Simulation summary

Q: What does PET-MAD-S 1.6 (machine-learned potential) give for In (space group Im-3m)?
A: The volume is 26.4 Å^3/atom.
In experiments on In (I4/mmm), the volume is 26.02 Å³/atom (diffraction).

Q: What does LDA give for orthorhombic GeS (space group Pnma)?
A: The enthalpy of formation is -0.38 eV per atom.
Experiment gives it a formation enthalpy of -69 kJ/mol (298 K).

Task: estimate the PBE0@PBE result for the (110) surface of C1 O3 Sr1 (space group Pnma) (slab thickness = 8.4 Å).
Answer: calculated energy gap 5.58 eV

Task: estimate the r2SCAN+rVV10 result for an atomically thin sheet of Mo1 S1 Te1 (space group P3m1) (3 monolayers) (remark: doubtful).
Answer: vacuum work function 3.75 eV

Q: What does PBE give for the (11-20) surface of ilmenite MgTiO3 (slab thickness = 10.2 Å)?
A: The E_vac − E_VBM is 6.82 eV.

Task: estimate the PBE result for the (010) surface of tungsten palladium silicide WPdSi (space group Pnma) (slab thickness = 3.6 Å).
Answer: surface energy per unit area 1.85 J/m2

Task: estimate the MACE-MPA-0 (machine-learned potential) result for the lithium tantalum niobium oxide Li2TaNbO6 (space group C2).
Answer: volume 12.6 Å^3/atom

Task: estimate the PBE+D3(BJ) result for the Zr_{Ti}⁰ defect in Se2 Te2 Ti1 Zr1 (space group P2/m) (-0.8% biaxial strain in the (001) plane of the ordered structure, 24-atom supercell, referenced to the pure elements).
Answer: E_f -0.54 eV

Q: What does PBE give for the (100) surface of As1 In3 P1 Sb1 (space group Imm2) (slab thickness = 8.7 Å) (remark: doubtful: it includes the strain energy of another functional's geometry)?
A: The surface energy per unit area is 0.41 J/m2.

Q: What does PBE+D3(BJ) give for an atomically thin sheet of Ga2 Se1 Te1 (space group R3m) (1 ML) (remark: doubtful)?
A: The CBM depth below vacuum is 4.16 eV.

Q: What does PBE give for the B_{Ni}⁰ defect in nickel boride Ni2B (space group I4/mcm) (calculated in a cell of 24 atoms)?
A: The density of states within about 0.4 eV of the Fermi energy is 0.526 states/eV per atom.

Task: estimate the r²SCAN result for the (001) surface of Ge2 Mo1 Si4 W2 (space group C2) (slab thickness = 6.7 Å).
Answer: vacuum work function 4.46 eV

Q: What does PBE give for a (001) slab of Fe (approximately 7 Å thick)?
A: The vacuum work function is 3.85 eV.

Q: What does PBEsol give for the N_{O} defect in Cd1 H2 I3 O1 Rb1 (space group Cc) (1/4 substitution) (remark: doubtful)?
A: The maximum atom-resolved spin moment is 0.513 Bohr magnetons.

Q: What does r2SCAN+rVV10 give for the Ti_{Zr}⁰ defect in zirconium titanium nitride Zr2Ti3N5 (space group C2/m) (calculated in a cell of 30 atoms)?
A: The density of states within about 0.4 eV of the Fermi energy is 0.407 states/eV per atom.

Q: What does LDA give for the I_{Te} defect (site 2 of 3) in As2 Te3 (space group C2/m) (1/18 substitution) (remark: doubtful)?
A: The substitution energy is -0.46 eV.